[DFT (LDA)] Ga₂NP in P-4m2, No. 115: a = 3.493 Å, cell length c = 4.917 Å, density ρ = 5.105 g/cm³, avg. NN distance r_NN = 2.082 Å
[PBE+U] GdFe4Ge2 in Pnnm: formation enthalpy = -0.30 eV per atom
[DFT-PBEsol] SeICl in R-3, No. 148: atomic volume = 39.9 Å³ per atom
[DFT-r2SCAN] CuAu-ordered GaAs₀.₅P₀.₅ in P-4m2, No. 115 (remark: without LO-TO splitting): highest-frequency Γ mode without LO–TO splitting = 350 cm⁻¹
[PW91] Nb (niobium) in Im-3m, No. 229: compression modulus = 175 GPa; vs expt.: bulk modulus = 170 GPa
[DFT-PBE] K₃Mo₂Cl₉ (potassium nonachlorodimolybdate(III)) in P6₃/mmc, No. 194, +1.2% biaxial strain in the (0001) plane: ε_⊥ (normal to the (0001) plane) = -0.454 %
[GFN1-xTB (tight binding)] TiO (titanium monoxide) in P-62m, No. 189: D(E) averaged from about 0.2 eV below to about 0.2 eV above E_F = 0.564 states/eV per atom, energy per atom referenced to the C2/m structure = 64.41 meV/atom
[DFT-PBEsol] GdFe2Si2 in I4/mmm, on the lattice of GdRu2Si2: net magnetization = 1.41 Bohr magnetons per atom
[DFT-PBE] LiY₃Pd₂Ag₂ in R-3m, No. 166: density ρ = 6.226 g/cm³, avg. NN distance r_NN = 2.838 Å, a = 4.496 Å, cell length c = 32.10 Å, mean Ag-site bond distance (CN = 7) = 2.801 Å
[PBE+D3(BJ)] trigonal tellurium, +2.4% biaxial strain in the (0001) plane: atomic volume = 33.0 Å³ per atom; vs expt.: unstrained Te (P3221): volume = 33.77 Å³/atom (diffraction)
[DFT-PBE] CaF₂ (calcium fluoride) in Fm-3m, No. 225, -1% uniaxial strain along [001]: atomic volume = 13.9 Å³ per atom; vs expt.: unstrained CaF2 (Fm-3m): volume = 13.58 Å³/atom (diffraction)
[rVV10] Sn5Ge3O8 in P4mm, P4mm order with 50% unlike pairs: formation enthalpy = -1.35 eV per atom
[PBE0@PBE] ferroelectric orthorhombic hafnium oxide, +1.5% shear strain between [100] and [010]: computed minimum direct band gap = 7.282 eV; vs expt.: unstrained HfO2 (monoclinic, P21/c): smallest direct gap = 5.61 eV (powder, 300 K, diffuse reflectance)
[DFT-PBEsol] TiSiC₂ in R3m, No. 160: C13 = 102.2 GPa, C33 = 372.4 GPa, C44 = 23.65 GPa, Hill-averaged Poisson ratio = 0.348
[HSE06@PBE] pyrite-type tin dioxide in Pa-3, No. 205, at 4 GPa: computed band gap E_g = 2.37 eV; vs expt.: SnO2 (P42/mnm): band gap = 3.7 eV (n-type)
[DFT-PBE] ordered Sn₀.₅Ge₀.₅O₂ in C2/m, No. 12, on the lattice of SnSiO4 (remark: doubtful): direction-averaged hole mass m_h (harmonic mean) = 2.642 m0
[DFT-PBEsol] ordered AlP₀.₅As₀.₂₅Sb₀.₂₅ in Pmm2, No. 25, at 6 GPa (remark: doubtful: the gap is so narrow that the bands may be inverted): direction-averaged hole mass m_h (harmonic mean) = 0.350 m0
[PET-MAD-S 1.6 (machine-learned potential)] InBN₂ in P3m1, No. 156 (remark: without LO-TO splitting): highest-frequency Γ mode without LO–TO splitting = 1159 cm⁻¹
[HSE06@PBE] AuAsSn2O6 in Pmm2: computed minimum direct band gap = 1.561 eV
[DFT-PBEsol] rutile (titanium dioxide), -1% uniaxial strain along [100] (remark: without LO-TO splitting): highest-frequency Γ mode without LO–TO splitting = 797 cm⁻¹; vs expt.: unstrained TiO2 (rutile, P42/mnm): highest zone-centre phonon = 826 cm⁻¹ (single crystal, B2g mode)
[SevenNet-l3i5 (machine-learned potential)] Mg14SiPb in Amm2: formation enthalpy = 0.03 eV per atom
[DFT (LDA)] Cs in Im-3m: atomic volume = 100.3 Å³ per atom; vs expt.: volume = 110.45 Å³/atom (5 K, diffraction)
[MACE-MPA-0 (machine-learned potential)] ordered ZnS₀.₅Se₀.₅ in Ima2, No. 46: formation enthalpy = -0.76 eV per atom
[SevenNet-0+D3(BJ) (machine-learned potential)] alpha-quartz SiO2 in P3221, -1.2% uniaxial strain along [0001]: atomic volume = 12.5 Å³ per atom; vs expt.: unstrained SiO2 (P3221): volume = 12.55 Å³/atom (diffraction)
[DFT-PBEsol] alpha-sodium cobalt oxide: compression modulus = 153 GPa
[DFT-PBEsol] spinel lithium zinc niobate, +0.8% uniaxial strain along [001]: direction-averaged hole mass m_h (harmonic mean) = 2.463 m0, strain energy = 0.147 meV/atom, applied uniaxial stress (σ > 0 for tension) = 0.723 GPa
[WC] Ba₂TiTaO₆ in P4/mmm, No. 123, -3% biaxial strain in the (001) plane: D(E) averaged from about 0.2 eV below to about 0.2 eV above E_F = 0.204 states/eV per atom
[HSE06@PBE] HfSSe in C2/m, No. 12, +2.4% shear strain between [010] and [100]: computed minimum direct band gap = 1.187 eV
[DFT-PBE] ordered Na₀.₅Li₀.₅CuO₂ in P-1, No. 2, +1.5% biaxial strain in the (010) plane: atomic volume = 11.2 Å³ per atom
[LDA (VWN)] GaN (gallium nitride) in P6₃/mmc, No. 194: computed band gap E_g = 1.32 eV; vs expt.: GaN (adamantine): band gap = 3.4 eV (300 K)
[DFT-PBE] Al₃PAs₂ in P3m1, No. 156, +1.5% biaxial strain in the (11-20) plane: a = 4.036 Å, cell length c = 19.88 Å, density ρ = 3.136 g/cm³, avg. NN distance r_NN = 2.445 Å, minimum first-shell distance around P = 2.411 Å, maximum first-shell bond length around phosphorus = 2.455 Å
[PET-MAD-S 1.6 (machine-learned potential)] TiTaVSi₆ in P2, No. 3: atomic volume = 13.5 Å³ per atom